formula  symmetry  case  method  remark  result  experiment
YScSn2  Amm2  -  HSE06 hybrid DFT  -  transverse speed of sound in a polycrystal 2.389 km/s; elastic Debye temperature 269.5 K  -
ordered Mg0.5Zn0.25Cd0.25S  I-4  -  MACE-MPA-0 (machine-learned potential)  -  formation energy -1.07 eV/atom  -
WPt3  Pm-3m  -  N12  -  volume 15.2 Å³/atom  -
YNb3Al8  R3m  -  MACE-MPA-0 (machine-learned potential)  -  shear modulus (Hill average) 83.46 GPa; Young's modulus (Hill average) 210.7 GPa; elastic constant C11 261.9 GPa; elastic constant C12 96.61 GPa; elastic constant C13 88.73 GPa; elastic constant C33 257.3 GPa  -
BiSbGeO5  Cm  uniaxial strain ε = +2.4% along [001]  DFT (PBEsol)  -  static dielectric constant 37.9  -
ScZrNi4Al2  P-6m2  -  SG4  -  volume 14.2 Å³/atom  -
TiPtAg  I4mm  -  DFT-LDA  -  formation energy -0.54 eV/atom  -
ScPdAs  F-43m  -  r2SCAN meta-GGA  -  lattice constant a 6.096 Å; density 6.637 g/cm³; mean distance to the nearest neighbour 2.639 Å  -
SrHfP2O8  P-3m1  -  PET-OMat-S (machine-learned potential)  without LO-TO splitting  highest zone-center phonon frequency 1166 cm-1  -
MgScNS  P4/mmm  -  DFT (PBEsol)  -  volume 14.1 Å³/atom  -
B2NP  P3m1  biaxially strained by +1.5% in the (11-20) plane  DFT (PBEsol)  -  volume 8.9 Å³/atom  -
BiCuSeO  P4/nmm  -  M05-2X  -  theoretical band gap 4.18 eV  band gap = 0.8 eV (ZrSiCuAs type, indirect)
NaScSeTe  R3m  -  DFT (PBEsol)  -  volume 25.1 Å³/atom  -
SrLa2AlO  P4/mmm  -  HSE06 hybrid DFT  -  volume 26.0 Å³/atom  -
BeZnCd4Te6  Cm  -  DFT (PBEsol)  -  formation energy -0.37 eV/atom  -
HfWSi  P4/nmm  -  r2SCAN meta-GGA  -  density of states within about 0.4 eV of the Fermi level 0.514 states/eV per atom; highest zone-centre vibration of the computed cell 375.0 cm⁻¹  -
tetragonal YSi2  -  biaxially strained by +1% in the (001) plane  r2SCAN meta-GGA  -  volume 19.3 Å³/atom  unstrained YSi2 (P6/mmm): volume = 17.71 Å³/atom (diffraction)
Cd7S4Te3  Imm2  -  PET-MAD-S 1.6 (machine-learned potential)  -  formation energy -0.69 eV/atom  -
HfTi2Pt4P4  I-42m  -  PET-MAD-S 1.6 (machine-learned potential)  without LO-TO splitting  highest zone-center phonon frequency 345 cm-1  -
Ca3La2  R-3m  at 6 GPa  r2SCAN meta-GGA  -  lattice constant a 3.585 Å; lattice constant c 44.43 Å; density 4.010 g/cm³; mean distance to the nearest neighbour 3.530 Å; shortest distance from Ca to its first shell of neighbours 3.585 Å; longest distance from Ca to its first shell of neighbours 3.659 Å  -
Zr3Ir6FeCo2  C2/m  -  r2SCAN meta-GGA  not the ground state; doubtful: it relaxed to a cell whose proportions differ from the given one's by over 8%  net magnetic moment 0.70 μB/atom  -
Li4HF3  Pm-3m  [110]–[001] shear strain: +1.5%  DD-r2SCANH  -  theoretical band gap 11.49 eV  -
ordered FeSn0.5Ge0.5  Fm-3m  -  DFT (PBEsol)  without LO-TO splitting  highest zone-center phonon frequency 222 cm-1  -
Ca3Ag2  Immm  -  HSE06 hybrid DFT  -  density of states within about 0.2 eV of the Fermi level 0.579 states/eV per atom  -